First-principles data

We ran r2SCAN+U on double perovskite Ba2NiMoO6 in Fm-3m, cubic and found that its bulk elastic modulus is 144 GPa.

We ran r²SCAN on Tb2(O2)3 in R-3c, rhombohedral and found that its ΔHf is -2.3 eV per atom.

We ran the learned potential PET-MAD, at its own relaxed structure and not DFT's on MgPdTe in P4/nmm, tetragonal and found that its equilibrium volume predicted by a machine-learned interatomic potential is 20.96 A^3/atom, its ML-potential energy of formation for structures optimised with the same potential is -0.646 eV per atom and its ΔE_MLIP vs. competing phases (all phases MLIP-relaxed) is 150 meV/atom.

We ran r²SCAN on Sr2HfTiO6 in I4/m and found that its theoretical density is 6.47 g/cm^3, its ΔE vs. competing phases is 13 meV/atom and its cohesive energy is 6.71 eV per atom.

When VCrAs2 in Pmn21 (double counting: fixed, kelvin: 600) is calculated with PBEsol+DMFT at 600 K with a fixed double counting, the minimum of the magnetic-ion character at the VBM and at the CBM (DMFT, 0 if gapless or if the gap is set by a wide band) is 0.0 %.

We ran r²SCAN on GdPt3 in P63/mmc and found that its site magnetic moment (max.) is 7.01 Bohr magnetons, its μ_0M_s is 0.00 T, its abs(P(EF)) is 0.0 % and its energy by which FM order is favored over the best competing order is -3 meV per magnetic atom.

When Pb3Ta4O13 in R3m, rhombohedral is calculated with r²SCAN, the bulk elastic modulus is 125 GPa.

We ran r²SCAN on SrSiTeO6 in P6322 and found that its theoretical density is 4.88 g/cm^3 and its cohesive energy is 5.17 eV per atom.

We ran r2SCAN+rVV10 on NaSrAs in P-62m, hexagonal and found that its −ΔE_rxn for O2 uptake is 7.79 eV per molecule and its relative mass taken up as O2 in the first step is 3.4 %.

We ran r²SCAN on RbSrPaO4 in I4mm, tetragonal and found that its total magnetic moment per atom is 0.0 μ_B/atom.

When La3Ni2Sn7 in Cmmm is calculated with r²SCAN, the theoretical density is 7.57 g/cm^3, the ΔE vs. competing phases is 54 meV/atom, the cohesive energy is 4.27 eV per atom and the DOS at EF is 0.36 per eV per atom.

We ran PBE on Cs2AgInCl6 double perovskite in Fm-3m and found that its theoretical density is 3.84 g/cm^3, its ΔE vs. competing phases is -4 meV/atom and its cohesive energy is 2.91 eV per atom.

When V5O4H(OH) in Cm, monoclinic is calculated with r2SCAN+U+rVV10, the site magnetic moment (max.) is 2.15 Bohr magnetons, the μ_0M_s is 0.00 T and the energy by which FM order is favored over the best competing order is -290 meV per magnetic atom.

When Sr3Zn2Ga4 in P-62m, hexagonal is calculated with r²SCAN, the volume per atom is 25 A^3/atom.

When CaMn3GeO8 in Cm, monoclinic is calculated with r2SCAN+U, the ΔHf is -2.2 eV per atom.

When double perovskite NaBa2IO6 is calculated with HSE06, the total magnetic moment per atom is 0.0 μ_B/atom.

We ran PBE on Cs2AcBr5 in Cmcm, orthorhombic and found that its theoretical smallest direct gap is 4.19 eV.

Experimentally, CoCrO4 (Cmcm) has a volume of 11.92 Å³/atom (diffraction). We ran r2SCAN+U on CoCrO4 in I-4, tetragonal and found that its volume per atom is 20 A^3/atom.

We ran PBE on NaLuO2 in P63/mmc and found that its total magnetic moment per atom is 0.0 μ_B/atom.

When Rh2Tl3 in I4/mcm, tetragonal is calculated with r²SCAN, the theoretical density is 13.32 g/cm^3, the ΔE vs. competing phases is 68 meV/atom, the cohesive energy is 3.38 eV per atom and the DOS at EF is 0.55 per eV per atom.

When Sn3Ir2Te3 in R-3, rhombohedral is calculated with r²SCAN, the ΔHf is -0.4 eV per atom.

Measurements on CsCl (Pm-3m) find a band gap of 8.3 eV (CsCl type, mostly low-temperature values). When α-CsCl in Pm-3m is calculated with HSE06, the theoretical E_gap is 6.5 eV.

When K3Na4Fe2S6 in C2/m, monoclinic is calculated with r²SCAN, the volume per atom is 25 A^3/atom.

When Na2CrF4 in P4/mmm is calculated with r2SCAN+U, the ΔHf is -2.8 eV per atom.